- trigonal K3NaMoWO8 (P3m1), under uniaxial strain of +0.5% in the [11-20] direction: MACE-MPA-0 (machine-learned potential) (remark: doubtful: the cells may differ in a second way, such as a distortion that only some of them made, so their differences needn't come from the stated change; without LO-TO splitting) highest optical phonon frequency at Γ 880 1/cm
- monoclinic Sc4SiSeS2 (P2/m): GGA-PBEsol (remark: without LO-TO splitting) highest optical phonon frequency at Γ 368 1/cm
- Ir3ZnGa2 (P4/mmm): r²SCAN ρλ along the c-axis 16.94 10⁻¹⁶ Ω m²
- MgHgGe2As4 (I-4), +2.4% uniaxial strain along [001], other dimensions held: PET-OMAD-S (machine-learned potential) E_strained − E_unstrained 3.175 meV atom⁻¹, uniaxial normal stress (compression negative) 1.685 GPa
- Si2CN4 (Aea2), +0.75% shear strain between [001] and [100]: GGA-PBEsol lowest optical phonon frequency at Γ (imaginary shown as negative) 94.63 1/cm, orientationally averaged electronic relative permittivity ε_r,∞ 3.568, direction-averaged n(0) 1.889
- orthorhombic ScSn2TaO6 (Amm2): GGA-PBEsol (remark: without LO-TO splitting) highest optical phonon frequency at Γ 739 1/cm
- hexagonal CdTe, under uniaxial strain of -0.5% in the [0001] direction: GGA-PBEsol lowest optical phonon frequency at Γ (imaginary shown as negative) 26.21 1/cm
- ScPt2In (I-4m2): RPA@r2SCAN formation energy -0.93 eV per atom
- tetragonal InGa2Al2Sb5 (I-4m2): r²SCAN ρ 5.024 g/cm^3, average nearest-neighbor distance 2.686 Å, unit-cell parameter a 4.409 Å, unit cell dimension c 31.19 Å, mean Sb-site bond distance (CN = 4) 2.701 Å
- cubic VCo3S4 (P-43m): GGA-PBEsol bulk modulus B_0 70 GPa
- hexagonal FrLaS2 (P6_3/mmc): HSE06+BSE (remark: doubtful) lowest direct exciton binding energy 0.438 eV, index of refraction n at a wavelength of 589 nm accounting for electron-hole attraction 2.376
- zincblende MgTe, under biaxial strain of -3% in the (111) plane: PET-OMAD-S (machine-learned potential) atomic volume 32.2 Å³ per atom [expt.: unstrained MgTe (P63mc): volume = 33.00 Å³/atom (diffraction)]
- tetragonal CaMg2Au3 (P4/mmm): WC (remark: doubtful: it includes the strain energy of another functional's geometry) formation energy -0.65 eV per atom
- trigonal B4N2PAs (P3m1): GGA-PBEsol atomic volume 9.1 Å³ per atom
- beta′-MoO3 (P2_1/c), +2% equibiaxial strain in (001), other strain components zero: HSE computed bandgap energy 2.31 eV [expt.: unstrained MoO3 (Pnma): band gap = 2.8 eV (powder, diffuse reflectance)]
- orthorhombic ordered Sn0.25Si0.25Ge0.5 (Pmn2_1): HSE mixing energy relative to SnGe and SiGe in the Pmna structure 34.75 meV atom⁻¹
- trigonal In5AlN3P3 (P3m1): r²SCAN unit-cell parameter a 3.795 Å, unit cell dimension c 18.69 Å, ρ 5.245 g/cm^3, average nearest-neighbor distance 2.221 Å
- tetragonal TaVPt2 (P4/mmm): DFT-LDA mean density of states in a window of roughly ±0.4 eV centred on E_F 0.771 states/eV per atom
- trigonal Sc2TiN3 (P-3m1), fixed Sc2HfN3 cell: r²SCAN mean density of states in a window of roughly ±0.2 eV centred on E_F 0.255 states/eV per atom, direction-averaged Drude plasma frequency 4.089 eV, ab-plane unscreened plasma frequency 4.621 eV, ħω_p,c 2.730 eV, mean ρ_0 × λ over crystal directions 16.55 10⁻¹⁶ Ω m², ab-plane ρ × λ 13.07 10⁻¹⁶ Ω m²
- rhombohedral Li2NbBiO6 (R-3): GGA-PBEsol Debye temperature derived from elastic moduli 526.3 K
- hexagonal HfScB4 (P6/mmm), (1+1) SL: RPA@r2SCAN formation energy -0.96 eV per atom
- tetragonal Al6P5As (P-4m2): SCAN+rVV10 computed bandgap energy 1.71 eV
- rhombohedral B2PSb (R3m): HSE computed smallest direct gap 2.242 eV
- Ba6ZrSe8 (Fm-3m): r²SCAN atomic volume 37.0 Å³ per atom